| crystal | space group | system | theory | remark | result | measured |
|---|---|---|---|---|---|---|
| Ta4WRu3 | I4/mmm | - | r²SCAN-L | - | N(E) within ~0.4 eV of E$_F$ 0.875 states/eV per atom | - |
| NbTi$_8$ (001) | I4/mmm | 6.0 Å slab | r²SCAN | - | surface energy γ 1.78 J/m^2 | - |
| I$_6$KRbSr$_2$ | R3 | Se$_\text{I}$ center (site 1 of 2), 1/18 substitution | MACE-MPA-0+D3(BJ) (machine-learned potential) | - | ΔE$_{sub}$ 1.64 eV | - |
| Au$_2$K$_3$NaSb$_2$ | Pm | Pb$_\text{Au}$ center, 1/8 substitution | r²SCAN+rVV10+SOC | doubtful: it includes the strain energy of another functional's geometry | ΔE$_{sub}$ 0.95 eV | - |
| CrRbSe$_2$ | R3m | - | r²SCAN | - | calculated largest spacing between adjacent energy levels near the Fermi level 1.184 eV; calculated energy gap between occupied and unoccupied states 1.184 eV | - |
| AuMg$_2$Sn | P4/mmm | Ag$_\text{Au}$ center, 1/8 substitution | r²SCAN+rVV10 | - | ΔE$_{sub}$ 0.79 eV | - |
| As$_2$LaU (110) | P4/mmm | 11.8 Å slab | SevenNet-0 (machine-learned potential) | - | surface energy γ 0.58 J/m^2 | - |
| Hf2Ni2Zn3 | C2/m | (100) surface, 8.2 Å film | HSE06 | doubtful: it includes the strain energy of another functional's geometry | surface energy γ 2.00 J/m^2 | - |
| Hg$_6$SeTe$_5$ | P2 | I$_\text{Te}$ center (site 1 of 3), 1/10 substitution | r²SCAN | - | ΔE$_{sub}$ 0.17 eV | - |
| GaTeY$_2$ (001) | Cmcm | 4.1 Å slab | HSE06 | - | calculated band gap E$_g$ 0.00 eV | - |
| AgCuMg$_4$ (100) | I422 | 9.7 Å slab | HSE06 | doubtful: it includes the strain energy of another functional's geometry | surface energy γ 0.99 J/m^2 | - |
| Pd$_9$ZnZr$_2$ | P4/mmm | Li$_\text{Pd}$ center (site 4 of 4), 1/36 substitution | r²SCAN | - | ΔE$_{sub}$ -0.01 eV | - |
| BrLi | - | thin film exposing the (11-20) face, around 8 angstroms thick, outermost bromine swapped out for fluorine | HSE06 | - | IP 7.11 eV | - |
| TiN3Cl3 | P-1 | neutral Cl vacancy (site 2 of 3), 28-atom cell | LDA | - | total spin moment m$_s$ of the cell 1 Bohr magnetons; largest local spin magnetic moment μ$_{spin}$ 0.571 Bohr magnetons | - |
| Heusler Cu$_2$HoIn | - | - | HSE03 | - | N(E) within ~0.2 eV of E$_F$ 1.680 states/eV per atom; near-E$_F$ spin polarization -75.93 %; largest local spin magnetic moment μ$_{spin}$ 3.449 Bohr magnetons | - |
| N$_3$WY | Pm | Si$_\text{N}$ center (site 2 of 3), 1/21 substitution | HSE06 | doubtful: it includes the strain energy of another functional's geometry | ΔE$_{sub}$ 3.05 eV | - |
| Cu$_2$NiPd | R-3m | - | r²SCAN | - | N(E) within ~0.2 eV of E$_F$ 0.679 states/eV per atom; average Fermi velocity 4.353 10⁵ m/s; near-E$_F$ spin polarization -43.18 %; largest local spin magnetic moment μ$_{spin}$ 0.447 Bohr magnetons | - |
| Hf4MnFe3 | P4/mmm | - | BEEF-vdW | - | magnetic moment 0.02 μ_B/atom | - |
| ScMnGe | P-62m | (10-10) surface, 5.6 Å film | HSE06 | - | magnetic moment 1.29 μ_B/atom | - |
| GaRu$_8$Si$_3$V$_4$ | Pmmm | - | r²SCAN | - | average distance between Si and its 8 nearest neighbours 2.554 Å | - |
| Ga2Te5 | C2/m | - | LDA | - | formation energy -0.20 eV atom⁻¹ | - |
| Bi$_4$GeTe$_7$ | P-3m1 | Ru$_\text{Ge}$ center, 1/4 substitution | HISS | - | calculated largest spacing between adjacent energy levels near the Fermi level 1.110 eV; calculated energy gap between occupied and unoccupied states 1.110 eV | undoped Bi4GeTe7 (layered, alternating Bi2Te3 quintuple and GeBi2Te4 septuple layers, PbBi4Te7 type, P-3m1): band gap 0.17 eV (single crystal, 23 K, ARPES) |
| Cl$_2$HNa | Pnnm | - | PET-MAD-S 1.6+D3(BJ) (machine-learned potential) | - | average volume per atom 20.1 Å³ per atom | - |
| AsAuTe (100) | C2/m | 5.7 Å slab | PBEsol | - | IP 4.70 eV | - |